Q: What does r²SCAN+rVV10 give for Mg₂Sc₂Se₅ (C2/m)?
A: The mean atomic volume is 22.4 A^3/atom.

Task: estimate the r²SCAN+rVV10 result for CaB₂C₂ (P4/mbm).
Answer: G-modulus 98 GPa and Young's modulus 239 GPa

Task: estimate the DFT (r2SCAN) result for Sc₂Ta₂N (P-1).
Answer: ρ_calc 9.22 g/cm3, formation energy with respect to competing phases 74 meV/atom, cohesive energy 6.56 eV atom⁻¹ and DOS at the Fermi level 0.73 per eV per atom

Task: estimate the r²SCAN+U result for SrMnO3 (C2221).
Answer: ΔH_f -2.55 eV atom⁻¹

Q: What does DFT (r2SCAN) give for Ti3BO (Cmcm)?
A: The mean atomic volume is 11.5 A^3/atom.

Q: What does DFT (r2SCAN) give for chondrodite (Mg₅Si₂O₈F₂)?
A: The ρ_calc is 3.21 g/cm3, the formation energy with respect to competing phases is -3 meV/atom and the cohesive energy is 5.72 eV atom⁻¹.
In experiments on Mg5Si2O8F2 (P21/c), the density is 3.18 g/cm³ (chondrodite, X-ray density).

Q: What does DFT (r2SCAN) give for Al2C (P63/mmc) (no spin)?
A: The ρ_calc is 2.78 g/cm3 and the cohesive energy is 5.00 eV atom⁻¹.

Task: estimate the DFT (r2SCAN) result for InRuO4 (Pbcn).
Answer: largest local moment 1.41 μ_B, volume magnetization μ_0M 0.00 T and magnetic energy difference ΔE = E_other − E_FM (lowest-energy other order) -127 meV per magnetic atom

Task: estimate the DFT (r2SCAN) result for a RbTlBiF₆(311) slab (P2₁/c) (remark: perhaps lowered by a distortion).
Answer: surface energy γ 0.23 J m⁻²

Task: estimate the DFT (r2SCAN) result for TaW₂Ge (C2/m).
Answer: ρ_calc 15.81 g/cm3, formation energy with respect to competing phases 49 meV/atom, cohesive energy 7.06 eV atom⁻¹ and DOS at the Fermi level 0.30 per eV per atom

Q: What does r²SCAN+rVV10 give for Ho2CrO2S4 (P21/c)?
A: The mean atomic volume is 16.1 A^3/atom.

Q: What does r²SCAN+rVV10 give for Ba₂MnAuTe₂F₃ (P-3m1)?
A: The largest local moment is 4.31 μ_B, the volume magnetization μ_0M is 0.00 T and the magnetic energy difference ΔE = E_other − E_FM (lowest-energy other order) is -200.1 meV per magnetic atom.

Q: What does r²SCAN+U give for Mn₂WO₅ (P-1)?
A: The mean atomic volume is 14.4 A^3/atom.

Task: estimate the r²SCAN+rVV10 result for Ag₂ZnSnS₃ (P4/nmm).
Answer: net magnetization 0.00 μ_B/atom

Task: estimate the DFT (r2SCAN) result for SbAs (Pnma).
Answer: mean atomic volume 28.6 A^3/atom
In experiments on SbAs (R-3m), the volume is 25.35 Å³/atom (diffraction).

Q: What does r²SCAN+rVV10 give for FeHfZrS5 (C2/m)?
A: The ΔH_f is -1.45 eV atom⁻¹.